Calculations on La2FeScO6 [P4/mmm] (on the lattice of La2FeAlO6) with DFT-PBE yield a DOS within ~0.2 eV of E_F of 0.261 states/eV per atom, a spin polarisation in the vicinity of the Fermi level of -75.82 % and a largest atomic spin magnetic moment of 2.025 Bohr magnetons.

With DFT-PBE, we obtain for Cu3Au-type VPt3 a DOS within ~0.2 eV of E_F of 1.137 states/eV per atom, a spin polarisation in the vicinity of the Fermi level of 74.08 % and a largest atomic spin magnetic moment of 1.406 Bohr magnetons. Experiment gives VPt3 (phase not stated) an ordered moment of 1 μB (for V, 1.7 K, atomically ordered).

With DFT-PBEsol, we obtain for CoNi3GeSi3 [Pm] (+3% biaxial strain in (010), no Poisson relaxation) a DOS within ~0.2 eV of E_F of 0.315 states/eV per atom, a strain energy per atom of 23.94 meV atom⁻¹ and a direction-averaged in-plane stress σ_ip (positive for tension) of 9.950 GPa.

Calculations on In2CuSn [C2/m] (at 1.5 GPa) with DFT-PBEsol yield a DOS within ~0.2 eV of E_F of 0.384 states/eV per atom and an average v_F of 11.18 10⁵ m/s.

Calculations on Pt4GeSi3 [Pm] with LAK yield a DOS within ~0.2 eV of E_F of 0.212 states/eV per atom.

With GFN1-xTB (tight binding), we obtain for TiO [Pm-3m] a DOS within ~0.2 eV of E_F of 1.986 states/eV per atom and an energy relative to the C2/m phase of 33.37 meV atom⁻¹.

With PBEsol+SOC, we obtain for LiRh [P-6m2] a DOS within ~0.2 eV of E_F of 0.777 states/eV per atom and an average v_F of 4.078 10⁵ m/s.

Calculations on MoReS3Se [P3m1] with PBE+D3(BJ) yield a DOS within ~0.2 eV of E_F of 0.411 states/eV per atom.

With WC, we obtain for NbMoSi4 [Cmmm] a DOS within ~0.2 eV of E_F of 0.284 states/eV per atom.

With DFT (LDA), we obtain for D022 VNi3 (at 1.5 GPa) a DOS within ~0.2 eV of E_F of 0.640 states/eV per atom and an average v_F of 2.824 10⁵ m/s.

Calculations on Pb2TiBiO6 [Fm-3m] (at 4 GPa) with revPBE yield a DOS within ~0.2 eV of E_F of 0.199 states/eV per atom.

With DFT-PBEsol, we obtain for a nanosheet of FeSe (remark: doubtful) a DOS within ~0.2 eV of E_F of 0.690 states/eV per atom.

Calculations on CrMoN2 [P-3m1] (under biaxial strain of +0.5% in the (10-10) plane) with DFT (LDA) (remark: doubtful) yield a DOS within ~0.2 eV of E_F of 0.687 states/eV per atom and an average v_F of 4.318 10⁵ m/s.

Calculations on PdPb2 [I4/mcm] (-0.5% biaxial strain in the (001) plane) with DFT-PBE yield a DOS within ~0.2 eV of E_F of 0.515 states/eV per atom, a strain energy per atom of 0.455 meV atom⁻¹ and a direction-averaged in-plane stress σ_ip (positive for tension) of -0.549 GPa.

With DFT-PBE, we obtain for CdZnO2 [P4/mmm] (remark: doubtful) a DOS within ~0.2 eV of E_F of 0.044 states/eV per atom.

With DFT-r2SCAN, we obtain for LaO [Fm-3m] (keeping the SmO lattice) a DOS within ~0.2 eV of E_F of 0.430 states/eV per atom and an average v_F of 7.948 10⁵ m/s.

Calculations on Fe3Si [Pm-3n] (on the lattice of V3Si) with DFT-PBEsol yield a DOS within ~0.2 eV of E_F of 0.672 states/eV per atom, a spin polarisation in the vicinity of the Fermi level of -18.38 %, a Voigt–Reuss–Hill shear modulus of 72.08 GPa, an E_Hill of 175.2 GPa, a C11 of 243.9 GPa and a C12 of 32.00 GPa. Experimentally, unstrained Fe3Si (Fm-3m) has a shear modulus of 88 GPa (experimental value quoted from Rausch and Kayser) and a Young's modulus of 203.07 GPa.

With DFT-PBEsol, we obtain for VPb2 [P6_222] a DOS within ~0.2 eV of E_F of 0.785 states/eV per atom, a spin polarisation in the vicinity of the Fermi level of 16.19 % and a largest atomic spin magnetic moment of 1.335 Bohr magnetons.

Calculations on Fe4Co3Pd [Im-3m] with DFT (LDA) yield a DOS within ~0.2 eV of E_F of 1.206 states/eV per atom, a spin polarisation in the vicinity of the Fermi level of -75.10 % and a largest atomic spin magnetic moment of 2.617 Bohr magnetons.

With DFT-PBEsol, we obtain for Cu7Ni [Fm-3m] (under biaxial strain of -2.4% in the (001) plane) a DOS within ~0.2 eV of E_F of 0.325 states/eV per atom, a strain energy per atom of 7.795 meV atom⁻¹ and a direction-averaged in-plane stress σ_ip (positive for tension) of -4.730 GPa.

With DFT (LDA), we obtain for TlIn3SbBi3 [Amm2] a DOS within ~0.2 eV of E_F of 0.319 states/eV per atom.

Calculations on AlCoTeSe [P3m1] with DFT-PBEsol yield a DOS within ~0.2 eV of E_F of 0.660 states/eV per atom and an average v_F of 4.245 10⁵ m/s.

With DFT-PBE, we obtain for NiSi [Pmmn] (+3.6% biaxial strain in the (001) plane) a DOS within ~0.2 eV of E_F of 0.306 states/eV per atom, an average v_F of 5.511 10⁵ m/s, a strain energy per atom of 26.96 meV atom⁻¹ and a direction-averaged in-plane stress σ_ip (positive for tension) of 9.727 GPa.

Calculations on Cr3Fe3Sn2 [P-6m2] with revTPSS yield a DOS within ~0.2 eV of E_F of 0.656 states/eV per atom, a spin polarisation in the vicinity of the Fermi level of 27.25 % and a largest atomic spin magnetic moment of 2.171 Bohr magnetons.